KNaO (P4/nmm): calculated and measured properties

### Lattice constant c
| source | value | notes |
|---|---|---|
| r2SCAN meta-GGA | 6.175 Å | calculated |
| HSE06 hybrid DFT | 6.22 Å | calculated |
| experiment | 6.214 Å | powder and single-crystal diffraction |

### Lattice constant a
| source | value | notes |
|---|---|---|
| r2SCAN meta-GGA | 3.966 Å | calculated |
| HSE06 hybrid DFT | 3.989 Å | calculated |
| experiment | 4.002 Å | powder and single-crystal diffraction |